## monoclinic Na2ZnGeO4 in C2/m, copper dopant on a zinc site (Cu_{Zn}), 1 in 4
PET-OMat-S (machine-learned potential) results
substitution energy E_sub: 1.89 eV

## tetragonal K2Ag2SeTe in P4mm, neutral native potassium interstitial (K_{i}), 24-atom cell, from the pure elements
DFT-PBE results
remark: doubtful: it includes the strain energy of another functional's geometry
defect formation enthalpy ΔHf: 2.18 eV

## monoclinic AgIn in Pm, cadmium dopant on a silver site (Cd_{Ag}) (next to 6 Ag and 6 In), 10% Cd
DFT-PBEsol results
electronic density of states near the Fermi level (within about 0.4 eV): 0.321 states/eV per atom

## orthorhombic MgSiN2 in Pna21, (010) surface, 6.5 Å film
DFT (LDA) results
calculated band gap: 2.66 eV
lab value: bulk MgSiN2 (Pna21): band gap 5.6 eV (X-ray emission and absorption)

## hexagonal TiSSe in P6_3mc, nanosheet, 1 layer
DFT-PBE results
calculated band gap: 0.47 eV

## tetragonal Ba2ZrTiO6 in P4mm
vdW-DF-C09 results
calculated band gap: 2.34 eV
lab value: Ba2ZrTiO6 (alloy, Pm-3m): band gap 3.3 eV (diffuse reflectance)

## AlSb in F-43m, (110) surface, 10.9 Å film
RPBE results
valence band maximum below the vacuum level: 4.76 eV
lab value: ionisation energy 5.15 eV (single crystal, (110) face, photoelectric threshold)

## monoclinic Ga3AlP2As2 (010) surface in Cm, 4.0 Å film
MS2 results
calculated band gap: 2.07 eV

## TiSiC2 in P3m1, N substituting for C (site 2 of 8), 1 in 24
DFT-PBEsol results
net μ_spin per cell: 1 μB
maximum local spin moment: 0.087 μB

## hexagonal HfMoN2 in P-6
rSCAN results
electronic density of states near the Fermi level (within about 0.4 eV): 0.188 states/eV per atom

## Ti2AlN in P63/mmc, neutral Ti vacancy, 32-atom cell, from the pure elements
SevenNet-l3i5 (machine-learned potential) results
defect formation enthalpy ΔHf: 2.92 eV

## cubic Hf4Ni4PbSi3 in P-43m
DFT-PBEsol results
formation energy per atom: -0.70 eV per atom

## alpha′-Ag3In in Pm-3m, neutral silver vacancy defect (Vac_{Ag}), 32-atom cell, Ag-rich
DFT (r2SCAN) results
defect formation enthalpy ΔHf: 0.54 eV

## monoclinic Ge2SiN4 in Cc, indium dopant on a germanium site (In_{Ge}) (site 1 of 2), 1 in 8
mBJ results
net μ_spin per cell: 1 μB
maximum local spin moment: 0.493 μB

## Pd in Fm-3m
DFT-PBEsol results
cell parameter a: 3.873 Å
D_calc: 12.16 g/cm^3
avg. NN distance rNN: 2.739 Å
shortest interatomic contact: 2.739 Å
lab value: a = 3.881 Å, density 12.02 g/cm³ (cubic, 293 K)

## orthorhombic Fe2Co (010) surface in Fmmm, 9.9 Å film
DFT-PBEsol results
net magnetic moment μ: 2.30 Bohr magnetons per atom

## orthorhombic Ag3Sn in Pmmn
PET-OMAD-S (machine-learned potential) results
cell volume per atom: 18.1 Å³/atom
lab value: volume 18.49 Å³/atom (diffraction)

## Li2SrGeS4 in I-42m
DFT (r2SCAN) results
bulk modulus: 45 GPa

## MoAlB MAB phase in Cmcm
DFT-PBEsol results
electronic density of states near the Fermi level (within about 0.2 eV): 0.232 states/eV per atom

## Sb2O5 in Cmcm
DFT-PBEsol results
formation energy per atom: -1.23 eV per atom
lab value: Sb2O5 (C2/c): formation enthalpy -971.9 kJ/mol (298 K)

## Li3Ag in P63/mmc, (0001) surface, 9.3 Å film
WC results
surface energy σ: 0.76 J/m²

## TiMo3C2N2 in P3m1
AM05 results
net magnetic moment μ: 0.02 Bohr magnetons per atom

## monoclinic SnGe2S6 in C2
DFT-PBEsol results
conduction-band effective mass: 0.35 m0

## cubic Nb3As in Pm-3n
TPSS results
electronic density of states near the Fermi level (within about 0.4 eV): 0.695 states/eV per atom